DFT results

When Fe2CoNi3 in C2 is calculated with MEAM (force field), the Hill-averaged shear modulus GH is 78.44 GPa and the VRH Young's modulus is 207.0 GPa.
When Cd₃ZnTe₂S₂ in Cmm2 is calculated with Stillinger-Weber (force field), the Hill-averaged shear modulus GH is 27.82 GPa, the VRH Young's modulus is 71.77 GPa, the highest Gamma-point phonon wavenumber of the calculated cell is 393.2 cm-1, the ΔE_mix vs. P-43m Cd₃ZnTe₄ and P-43m Cd₃ZnS₄ is 36.31 meV per atom, the Hill-averaged Poisson ratio is 0.290 and the longitudinal wave speed cL in a polycrystal is 4.173 km/s.
When Pd3Pt5 in I4/mmm is calculated with PET-OMat-S (machine-learned potential), the Hill-averaged shear modulus GH is 44.14 GPa, the VRH Young's modulus is 123.9 GPa, the highest Gamma-point phonon wavenumber of the calculated cell is 213.3 cm-1, the mixing energy relative to Pt and Pd in the Fm-3m structure is -44.50 meV per atom, the Hill-averaged Poisson ratio is 0.404 and the longitudinal wave speed cL in a polycrystal is 3.961 km/s.
When Zn₂InAl₃O₈ in Cm is calculated with MACE-MPA-0 (machine-learned potential), the Hill-averaged shear modulus GH is 70.88 GPa, the VRH Young's modulus is 187.6 GPa, the highest Gamma-point phonon wavenumber of the calculated cell is 668.9 cm-1, the Hill-averaged Poisson ratio is 0.324, the longitudinal wave speed cL in a polycrystal is 7.381 km/s and the vt (polycrystal) is 3.770 km/s.
We ran PBE on AgFeAs in P4/nmm and found that its Hill-averaged shear modulus GH is 37.66 GPa, its VRH Young's modulus is 101.8 GPa, its elastic tensor component C11 is 171.5 GPa, its elastic tensor component C12 is 94.42 GPa, its elastic tensor component C13 is 80.78 GPa and its elastic tensor component C33 is 177.8 GPa.
When FeCo6 in R-3m is calculated with MACE-MPA-0 (machine-learned potential), the Hill-averaged shear modulus GH is 70.39 GPa, the VRH Young's modulus is 185.6 GPa, the elastic tensor component C11 is 311.3 GPa, the elastic tensor component C12 is 114.0 GPa, the elastic tensor component C13 is 84.85 GPa and the elastic tensor component C33 is 338.7 GPa.
We ran MACE-MPA-0 (machine-learned potential) on Bi₂Sb₂Te₅Se in Cm and found that its Hill-averaged shear modulus GH is 12.54 GPa and its VRH Young's modulus is 31.20 GPa.
We ran PBEsol on In₂PAs in Pmn2₁ and found that its Hill-averaged shear modulus GH is 28.13 GPa, its VRH Young's modulus is 72.98 GPa, its Hill-averaged Poisson ratio is 0.297, its empirical Vickers hardness estimate is 4.248 GPa, its longitudinal wave speed cL in a polycrystal is 4.324 km/s and its vt (polycrystal) is 2.322 km/s.
We ran PET-OMAD-S (machine-learned potential) on La₃YAl₈ in P-4m2 and found that its Hill-averaged shear modulus GH is 37.18 GPa, its VRH Young's modulus is 93.83 GPa, its highest Gamma-point phonon wavenumber of the calculated cell is 328.2 cm-1, its ΔE_mix vs. Fd-3m YAl₂ and Fd-3m LaAl₂ is 11.94 meV per atom, its Hill-averaged Poisson ratio is 0.262 and its longitudinal wave speed cL in a polycrystal is 4.935 km/s.
When Hf2TiSnO8 in Immm is calculated with SevenNet-0+D3(BJ) (machine-learned potential), the Hill-averaged shear modulus GH is 87.86 GPa, the VRH Young's modulus is 229.8 GPa, the highest Gamma-point phonon wavenumber of the calculated cell is 747.3 cm-1, the ΔE_mix vs. Cmmm HfTiO₄ and Cmmm HfSnO₄ is 11.43 meV per atom, the Hill-averaged Poisson ratio is 0.308 and the longitudinal wave speed cL in a polycrystal is 6.494 km/s.
We ran PBEsol on SnGeO₄ in Cmmm and found that its Hill-averaged shear modulus GH is 105.4 GPa and its VRH Young's modulus is 271.0 GPa.
We ran MACE-MPA-0 (machine-learned potential) on RhCo in C2/m and found that its Hill-averaged shear modulus GH is 103.2 GPa, its VRH Young's modulus is 268.0 GPa, its Hill-averaged Poisson ratio is 0.299, its longitudinal wave speed cL in a polycrystal is 5.845 km/s, its vt (polycrystal) is 3.129 km/s and its Debye temperature ΘD from the average sound velocity is 445.3 K.
We ran PET-OMat-S (machine-learned potential) on CoPdNi in P3m1 and found that its Hill-averaged shear modulus GH is 81.57 GPa, its VRH Young's modulus is 213.0 GPa, its elastic tensor component C11 is 315.4 GPa, its elastic tensor component C12 is 132.4 GPa, its elastic tensor component C13 is 103.0 GPa and its elastic tensor component C33 is 333.9 GPa.
We ran LDA on zinc blende GaSb in F-43m (remark: doubtful: the k-mesh, or the interpolation on it, may be too coarse) and found that its Hill-averaged shear modulus GH is 24.73 GPa, its VRH Young's modulus is 63.24 GPa, its elastic tensor component C44 is 27.53 GPa, its vt (polycrystal) is 2.089 km/s and its Debye temperature ΘD from the average sound velocity is 228.0 K. In the lab, GaSb (F-43m) shows a shear modulus of 34.2 GPa (isotropic average of measured elastic constants), a Young's modulus of 76 GPa (sphalerite), a C44 of 43.3 GPa (cubic, 298 K), a transverse speed of sound of 2.52 km/s and a Debye temperature of 269 K (from the low-temperature elastic constants, on a single crystal).
When BiAsSb2S6 in Cm is calculated with LDA (remark: doubtful: it relaxed to a cell whose proportions differ from the given one's by over 8%), the Hill-averaged shear modulus GH is 16.37 GPa, the VRH Young's modulus is 42.03 GPa, the highest Gamma-point phonon wavenumber of the calculated cell is 319.4 cm-1, the ΔE_mix vs. C2/m BiSbS₃ and C2/m AsSbS₃ is 7.021 meV per atom and the Hill-averaged Poisson ratio is 0.284.
We ran PET-MAD-S 1.6+D3(BJ) (machine-learned potential) on Na₂TiMoO₆ in R3 and found that its Hill-averaged shear modulus GH is 25.79 GPa, its VRH Young's modulus is 71.94 GPa, its elastic tensor component C11 is 213.4 GPa, its elastic tensor component C12 is 91.23 GPa, its elastic tensor component C13 is 58.75 GPa and its elastic tensor component C33 is 187.2 GPa.